Calculated properties

[SevenNet-0 (machine-learned potential)] MgCdSn2O6 (No. 146): bulk modulus B = 132 GPa
[PBEsol] TiWO5 (No. 107), at p = 8 GPa: atomic volume = 16 Å³/atom
[LDA] ScAgC2 (P4/nmm) (remark: doubtful: it includes the strain energy of another functional's geometry): formation energy = 0.2 eV/atom
[PBE] La2CoGa7 (No. 115): magnetic moment per atom = 0.0 μ_B/atom
[SevenNet-0 (machine-learned potential)] SbFeSe3 (R3), +1.6% uniaxial strain along [11-20]: atomic volume = 21 Å³/atom
[PBE] WVS4 (No. 187), [1-100] axis strained uniaxially by -1%: calculated bandgap energy = 0.0 eV
[PBE] CuInSe2 (P-4m2): atomic volume = 25 Å³/atom; vs experiment: CuInSe2 (I-42d): volume 24.29 Å³/atom (diffraction)
[PBE] NbBi (No. 109), +1.6% biaxial strain parallel to (001): a-axis length = 3.916 Å, unit-cell parameter c = 12.32 Å, D_calc = 10.61 g/cm³, mean NN distance = 2.905 Å, minimum first-shell coordination distance d_min of Nb = 2.905 Å, longest Nb bond length in the first coordination shell = 2.923 Å